First-principles data

formula; symmetry; case; method; result; expt.
LiNiO6I(11-20) surface; P312; film thickness 7.5 Å; vdW-DF2; WF 7.3 eV; -
B2 CoAl(110) surface; -; film thickness 6.0 Å; PBEsol; "average nearest-neighbor distance 2.415 Å; film thickness (nucleus to nucleus) 4.147 Å; minimum distance between any two atoms 2.382 Å"; -
InBNAs; P3m1; substitutional sulfur on the nitrogen site (S_N), S doping level: 25%; PBEsol; "a-axis length 3.503 Å; cell length c 5.974 Å; average distance from the dopant atom to the nearest neighboring atom 1.934 Å; relative change in mean atomic volume 7.330 %"; -
Pt3Ni4(100) surface; C2/m; film thickness 5.3 Å; PET-OMat-S (machine-learned potential); γ_surf 2.4 J m⁻²; -
zinc-blende Sn0.5Ge0.5; -; -; PBE+D3(BJ); density of states N(E) averaged over approximately EF ± 0.4 eV 0.053 states/eV per atom; -
CsCl-type TiRu; -; neutral oxygen in an interstitial position (O_i), 32-atom supercell; PBE; maximum host-atom displacement Δr_max 0.399 Å; -
C11b NbSi2; I4/mmm; (001) surface, 4.1 Å film; LDA; γ_surf 2.2 J m⁻²; -
Bi2Te3; R-3m; -; PET-OMat-S+D3(BJ) (machine-learned potential); volume 34 Å³/atom; volume 33.87 Å³/atom (diffraction)